| crystal | symmetry | system | functional | remark | result | experimental value |
|---|---|---|---|---|---|---|
| nickel aluminum germanide (NiAlGe) | F-43m, cubic | +2.4% uniaxial strain along [110], other dimensions held | DFT-r2SCAN | - | electronic DOS in a window of about ±0.2 eV centered on the Fermi energy 0.336 states/eV per atom; ⟨vF⟩ 8.959 10⁵ m/s; elastic strain energy 5.888 meV per atom; uniaxial stress (+ tensile, − compressive) 5.080 GPa | - |
| intermetallic YZnNiPb2 | I-4m2, tetragonal | - | DFT-r2SCAN | - | electronic DOS in a window of about ±0.2 eV centered on the Fermi energy 0.271 states/eV per atom | - |
| AlGaNAs | R3m, rhombohedral | +1.2% shear strain between [0001] and [11-20] | DFT-PBEsol | - | electronic DOS in a window of about ±0.2 eV centered on the Fermi energy 0.161 states/eV per atom; ⟨vF⟩ 5.198 10⁵ m/s; directionally averaged bare plasma frequency 2.970 eV; direction-averaged ρλ 32.29 10⁻¹⁶ Ω m²; elastic strain energy 0.266 meV per atom; shear stress 0.445 GPa | - |
| intermetallic Rh3Sn | Pm-3m, cubic | - | DFT (LDA) | - | electronic DOS in a window of about ±0.2 eV centered on the Fermi energy 1.085 states/eV per atom; ⟨vF⟩ 3.169 10⁵ m/s | - |
| intermetallic CoPd5 | P-62m, hexagonal | +1.5% biaxial strain in the (10-10) plane | DFT-HSE06 | doubtful: the cells may be in different spin or electronic states, so their differences needn't come from the stated change | electronic DOS in a window of about ±0.2 eV centered on the Fermi energy 0.540 states/eV per atom; spin polarization P close to the Fermi level -59.88 %; largest single-site spin moment (m_max) 2.686 μ_B; elastic strain energy -59.89 meV per atom; half-trace of the in-plane stress tensor (compression negative) 3.180 GPa | - |
| magnesium molybdenum silicide (MgMo2Si2) | P4/mbm, tetragonal | - | SOGGA | - | electronic DOS in a window of about ±0.2 eV centered on the Fermi energy 0.229 states/eV per atom | - |
| Heusler GaNi2Ti | - | - | DFT-r2SCAN | - | electronic DOS in a window of about ±0.2 eV centered on the Fermi energy 0.783 states/eV per atom; ⟨vF⟩ 3.068 10⁵ m/s | - |
| intermetallic ScMo5 | C2/m, monoclinic | - | vdW-DF3-opt2 | - | electronic DOS in a window of about ±0.2 eV centered on the Fermi energy 0.697 states/eV per atom | - |
| intermetallic Mg6RhAg | I4/mmm, tetragonal | - | HISS+SOC | - | electronic DOS in a window of about ±0.2 eV centered on the Fermi energy 0.251 states/eV per atom | - |
| Ti3Au | P4/mmm | on the lattice of Ti3Cu | WC | - | electronic DOS in a window of about ±0.2 eV centered on the Fermi energy 0.914 states/eV per atom; ⟨vF⟩ 2.187 10⁵ m/s | - |
| Sn3Cu2In | P-6m2 | - | r2SCAN+SOC | - | electronic DOS in a window of about ±0.2 eV centered on the Fermi energy 0.400 states/eV per atom | - |
| intermetallic RuCoAl | Cmcm, orthorhombic | +0.8% biaxial strain in the (001) plane | HSE12 | - | electronic DOS in a window of about ±0.2 eV centered on the Fermi energy 0.231 states/eV per atom; spin polarization P close to the Fermi level -1.21 %; largest single-site spin moment (m_max) 2.340 μ_B; elastic strain energy 1.863 meV per atom; half-trace of the in-plane stress tensor (compression negative) 2.892 GPa | - |
| intermetallic MgZrPd2 | P4/mmm, tetragonal | - | DFT-HSE06 | - | electronic DOS in a window of about ±0.2 eV centered on the Fermi energy 0.547 states/eV per atom; ⟨vF⟩ 4.217 10⁵ m/s | - |
| SbRh3 | Pm-3m, cubic | +2.4% biaxial strain in the (001) plane, other dimensions held | DFT (LDA) | - | electronic DOS in a window of about ±0.2 eV centered on the Fermi energy 0.646 states/eV per atom; ⟨vF⟩ 3.105 10⁵ m/s; elastic strain energy 26.79 meV per atom; half-trace of the in-plane stress tensor (compression negative) 11.12 GPa | - |
| intermetallic Pt2NiAl3 | R3m, rhombohedral | +1% biaxial strain in the (11-20) plane, other dimensions held | DFT-r2SCAN | - | electronic DOS in a window of about ±0.2 eV centered on the Fermi energy 0.456 states/eV per atom; elastic strain energy 3.180 meV per atom; half-trace of the in-plane stress tensor (compression negative) 3.022 GPa | - |
| intermetallic ScPt6Al | P4/mmm, tetragonal | - | DFT-PBEsol | - | electronic DOS in a window of about ±0.2 eV centered on the Fermi energy 0.629 states/eV per atom; Hill shear modulus 98.31 GPa; Hill-averaged Young's modulus 259.5 GPa; elastic stiffness constant C11 332.0 GPa; elastic stiffness constant C12 192.3 GPa; elastic stiffness constant C13 193.6 GPa | - |
| L11 PtCu | R-3m | +1.5% biaxial strain in the (11-20) plane | DFT (LDA) | - | electronic DOS in a window of about ±0.2 eV centered on the Fermi energy 0.441 states/eV per atom; ⟨vF⟩ 7.281 10⁵ m/s | - |
| intermetallic Ti4RhPd | P4/mmm, tetragonal | -1% biaxial strain in the (001) plane | SCAN | - | electronic DOS in a window of about ±0.2 eV centered on the Fermi energy 0.601 states/eV per atom | - |
| MnAu2 | I4/mmm | - | DFT-r2SCAN | - | electronic DOS in a window of about ±0.2 eV centered on the Fermi energy 0.320 states/eV per atom; ⟨vF⟩ 8.679 10⁵ m/s; spin polarization P close to the Fermi level -13.37 %; largest single-site spin moment (m_max) 4.223 μ_B | ordered moment = 3.6 μB (powder, for Mn, 0 K, neutron diffraction) |
| TaPt2 | Immm | - | DFT (LDA) | - | electronic DOS in a window of about ±0.2 eV centered on the Fermi energy 0.497 states/eV per atom; ⟨vF⟩ 6.375 10⁵ m/s | - |
| Ge2O | P-3m1, trigonal | - | MS2 | - | electronic DOS in a window of about ±0.2 eV centered on the Fermi energy 0.351 states/eV per atom; ⟨vF⟩ 9.937 10⁵ m/s | - |
| InGaNAs | Pmn2_1, orthorhombic | -2% biaxial strain in the (001) plane | DFT-HSE06 | - | electronic DOS in a window of about ±0.2 eV centered on the Fermi energy 0.011 states/eV per atom; elastic strain energy 6.547 meV per atom; half-trace of the in-plane stress tensor (compression negative) -2.867 GPa | - |
| manganese nitride (MnN) | P-62m, hexagonal | - | DFT (LDA) | - | electronic DOS in a window of about ±0.2 eV centered on the Fermi energy 1.037 states/eV per atom; spin polarization P close to the Fermi level -19.51 %; largest single-site spin moment (m_max) 0.849 μ_B | MnN (theta-MnN, tetragonally distorted NaCl type, I4/mmm): ordered moment = 3.3 μB (for Mn, 300 K, neutron powder diffraction) |
| TiSTe | P-6m2, hexagonal | - | DFT (LDA) | - | electronic DOS in a window of about ±0.2 eV centered on the Fermi energy 0.857 states/eV per atom; largest single-site spin moment (m_max) 0.000 μ_B | - |